DFT results

delafossite CuAlO$_2$ (R-3m, No. 166)
functional: r2SCAN
volumetric mass density: 5.140 g/cc
nearest-neighbor distance averaged over all atoms: 1.872 Å
Al–neighbour distance averaged over the 6 closest atoms: 1.904 Å
measured: density 5.104 g/cm³ (rhombohedral, X-ray)

hcp Ni (P63/mmc)
functional: PBEsol
remark: without LO-TO splitting
highest optical phonon frequency at Γ: 307 1/cm

Ti$_3$NbC$_2$ (R-3m, No. 166)
functional: HSEsol+SOC
density of states within about 0.4 eV of the Fermi energy: 0.512 states/eV per atom

V$_8$Pt (I4/mmm, No. 139)
functional: MACE-MPA-0 (machine-learned potential)
isotropic shear modulus μ (Hill approximation): 59.38 GPa
polycrystalline Young's modulus (Hill): 162.8 GPa
C$_{11}$: 313.1 GPa
C$_{12}$: 164.1 GPa
C$_{13}$: 164.1 GPa
C$_{33}$: 287.3 GPa

ordered AlP$_{0.8}$Sb$_{0.2}$ (Cm, No. 8)
functional: HSE06
ΔH$_f$: -0.61 eV/atom

TaW2Nb (Pm), on the lattice of TaW2Mo
functional: r2SCAN
resistivity ρ at 300 K: 6.6 μΩ·cm

ordered In$_{0.25}$Al$_{0.75}$Se (P6$_3$mc, No. 186), at 1.5 GPa
functional: revTPSS
calculated minimum direct band gap: 1.858 eV

montroydite (HgO), +2% biaxial strain in the (001) plane, other dimensions held
functional: r2SCAN+D3(BJ)
calculated bandgap: 1.55 eV
measured: unstrained HgO (Pnma): band gap 2.2 eV (at an unstated temperature)

ZrGe (Cm, No. 8), at 3 GPa
functional: LDA
density of states within about 0.2 eV of the Fermi energy: 0.519 states/eV per atom

ordered Hg$_{0.5}$Zn$_{0.5}$S (Pmc2$_1$, No. 26)
functional: PET-OMat-S (machine-learned potential)
isotropic shear modulus μ (Hill approximation): 21.98 GPa
polycrystalline Young's modulus (Hill): 58.53 GPa
Poisson's ratio (Voigt–Reuss–Hill average): 0.332
polycrystalline longitudinal sound velocity: 3.855 km s⁻¹
transverse elastic wave velocity in the polycrystal: 1.935 km s⁻¹
θ$_D$ from elastic constants: 226.1 K

YHfP$_2$ (R-3m, No. 166)
functional: PET-MAD-S 1.6 (machine-learned potential)
C$_{44}$: 94.30 GPa
Poisson's ratio (Voigt–Reuss–Hill average): 0.242
polycrystalline longitudinal sound velocity: 5.428 km s⁻¹
transverse elastic wave velocity in the polycrystal: 3.166 km s⁻¹
θ$_D$ from elastic constants: 384.8 K

Sc$_2$Ni$_2$Si (Immm, No. 71), -2.25% biaxial strain in the (001) plane
functional: LDA
volume per atom: 14.2 Å3/atom